{"compound": "NaCl-type indium monotelluride", "method": "r2SCAN", "lattice constant a [Å]": 6.229, "density [g/cm³]": 6.662, "mean distance to the nearest neighbour [Å]": 3.115, "mean distance from In to its 6 nearest neighbours [Å]": 3.115, "experiment": "a = 6.16 Å (diffraction); InTe (I4/mcm): density = 6.29 g/cm³ (298 K)"}